{"compound": "Bi2LaLi3Te2O12", "space_group": "#142", "method": "DFT-r2SCAN", "enthalpy of formation [eV atom⁻¹]": -1.86}
{"compound": "MgBiLaSiO6", "space_group": "#4", "system": "wavelength: 589", "method": "HSE06 with independent particles, at 589 nm", "real part of the refractive index at 589 nm from HSE06 bands (provided the direct gap exceeds the photon energy)": 2.14, "Δn at 589 nm (HSE06 bands, for hν < direct E_g)": 0.033}
{"compound": "Ni4Mg3O8", "space_group": "#1", "method": "r²SCAN+U", "remark": "the magnetic order is undecided", "maximum local magnetic moment [Bohr magnetons]": 1.66, "saturation magnetization [T]": 0.05, "lowest energy among non-FM spin configurations, referenced to FM [meV per magnetic atom]": -60}
{"compound": "Al2WSi2O3N4", "space_group": "P3m1", "method": "DFT-r2SCAN", "enthalpy of formation [eV atom⁻¹]": -1.94}
{"compound": "NbAgCs2Se4", "space_group": "#70", "method": "r²SCAN+rVV10", "theoretical density [g/cc]": 4.71, "energy above the convex hull of competing phases [meV per atom]": -24, "cohesive energy [eV atom⁻¹]": 3.91}
{"compound": "U2Ra2O7", "space_group": "#74", "system": "temperature: 600", "method": "r²SCAN+U", "four-phonon scattering fraction for heat-carrying modes at 600 K from the Boltzmann transport equation with r2SCAN+U [%]": 19.0, "r2SCAN+U BTE phonon MFP at 50% thermal conductivity accumulation at 600 K [nm]": 1.5}
{"compound": "Sn4InSr", "space_group": "#65", "system": "(100) facet", "method": "DFT-PBEsol", "work function φ [eV]": 3.49}
{"compound": "w-BAs", "method": "DFT-r2SCAN", "cell volume per atom [Å³/atom]": 13.7, "experimental value": "BAs (F-43m): volume = 13.63 Å³/atom (diffraction)"}
{"compound": "Ta3C2P", "space_group": "#160", "system": "(10-17) facet", "method": "DFT-r2SCAN", "surface energy σ [J/m²]": 1.58}
{"compound": "GeSi3C4", "space_group": "Pmn21", "method": "DFT-HSE06", "computed min. direct gap [eV]": 3.49, "computed E_gap with SO coupling [eV]": 3.23, "theoretical density [g/cc]": 3.99, "energy above the convex hull of competing phases [meV per atom]": 100}
{"compound": "TeSe2", "space_group": "#2", "method": "DFT-r2SCAN", "cell volume per atom [Å³/atom]": 30.3}
{"compound": "Mn2PdAl2B2", "space_group": "Cmmm", "method": "DFT-r2SCAN", "theoretical density [g/cc]": 6.32, "energy above the convex hull of competing phases [meV per atom]": 23, "cohesive energy [eV atom⁻¹]": 4.84, "N(E_F) [per eV per atom]": 0.36}
{"compound": "Y3InRh4O12", "space_group": "Pmc21", "method": "r²SCAN with the gap of HSE06, with independent particles", "k_film(193 nm)": 1.12, "film refractive index at 193 nm": 2.34}
{"compound": "Os2CoAs4P2", "space_group": "#2", "system": "(20-3) facet, no spin", "method": "DFT-r2SCAN", "surface energy σ [J/m²]": 1.43}
{"compound": "AlInAuAgTe4", "space_group": "#82", "system": "temperature: 300, bands: hse06, carriers: electrons, doping: 19", "method": "AMSET without the carriers' screening of phonons (r²SCAN's bands fitted to HSE06's, with spin-orbit coupling)", "AMSET-predicted Seebeck coefficient α at 300 K for 10¹⁹ cm⁻³ electron doping [μV/K]": -75, "maximum n-type power factor at 300 K (AMSET) [μW/(cm K²)]": 4.4, "AMSET power factor at 300 K and optimal electron doping along the most favourable axis [μW/(cm K²)]": 4.6, "n-type power factor anisotropy at 300 K (AMSET, best-axis peak over worst-axis value at the same doping)": 1.2, "zT_max (n-type, 300 K, assumed κ_lat)": 0.12}
{"compound": "In2Li", "space_group": "#71", "method": "DFT-r2SCAN", "enthalpy of formation [eV atom⁻¹]": -0.22}